DFT results

Compound & Symmetry & System & expt. & Method & Remark & Cell volume per atom [Å³ per atom] \\
\hline
Fe14CoNi & I4/mmm & +1% biaxial strain in the (001) plane & - & MACE-MPA-0 (machine-learned potential) & - & 11.9 \\
monoclinic MgVF$_6$ & #8 & - & - & MACE-MPA-0 (machine-learned potential) & - & 14.9 \\
orthorhombic VTiTaC$_3$ & #44 & - & - & PET-OMat-S (machine-learned potential) & - & 10.2 \\
orthorhombic GeSi$_2$O$_6$ & #21 & +1.6% biaxial strain in the (001) plane & - & rigid-ion Morse (force field) & - & 15.1 \\
cubic BaSrSc$_4$O$_8$ & #216 & - & - & SevenNet-0 (machine-learned potential) & - & 15.1 \\
monoclinic Co$_2$PtAl$_4$ & #12 & R-3m order with 100% unlike pairs & - & EAM (force field) & - & 13.8 \\
orthorhombic CBr$_4$N$_2$S$_3$ & #33 & - & - & PET-OMAD-S+D3(BJ) (machine-learned potential) & - & 21.5 \\
L12 LaPd$_3$ & #221 & - & volume 18.85 Å³/atom (diffraction) & rev-vdW-DF2 & - & 18.9 \\
orthorhombic BaNb$_2$O$_6$ & #51 & - & BaNb2O6 (P21/c): volume 13.86 Å³/atom (diffraction) & GAM & - & 14.5 \\
monoclinic Mg$_2$Cd$_2$HgTe$_5$ & #8 & -2% biaxial strain in the (001) plane & - & PET-MAD-S 1.6 (machine-learned potential) & - & 34.0 \\
C5H10N2O7P2 & P-1 & - & volume 9.14 Å³/atom (298 K, diffraction) & r2SCAN+D3(BJ) & - & 8.9 \\
Pb2ZnSeTe2 & I4/mmm & - & - & DFT (LDA) & - & 28.3 \\
trigonal RbCoF$_3$ & #164 & - & - & PBE+U & - & 15.3 \\
triclinic C$_4$H$_6$N$_4$O$_3$S$_2$ & #2 & -1.5% biaxial strain in the (100) plane & unstrained C4H6N4O3S2 (P-1): volume 10.81 Å³/atom (100 K, diffraction) & r2SCAN+D3(BJ) & - & 10.3 \\
monoclinic Mg$_3$Al$_2$P$_4$ & #15 & - & - & r2SCAN+D3(BJ) & - & 19.3 \\
rhombohedral Al$_2$NP & #160 & - & - & WC & - & 15.0 \\
orthorhombic Si$_2$CP$_4$ & #41 & - & - & hybrid DFT (HSE06) & - & 20.8 \\
BaLuCuFeO5 & P4mm & +0.75% uniaxial strain along [110] & unstrained BaLuCuFeO5 (P4mm): volume 12.58 Å³/atom (diffraction) & DFT (r2SCAN) & not the ground state & 12.7 \\
tetragonal InS & #139 & - & InS (Pnnm): volume 23.29 Å³/atom (diffraction) & SCAN & - & 22.1 \\
rhombohedral HfOI$_2$ & #160 & - & - & HSE06+D3 & - & 24.0 \\
monoclinic GaAl$_6$NP$_6$ & #8 & - & - & GFN1-xTB (tight binding) & - & 20.1 \\
cubic LiHfIrSi & #216 & - & - & DFT (r2SCAN) & - & 14.5 \\
monoclinic FrAg$_2$CuTe$_2$ & #12 & - & - & hybrid DFT (HSE06) & - & 40.8 \\
NbZrSe2Te2 & C2/m & - & - & r2SCAN+D3(BJ) & - & 26.2 \\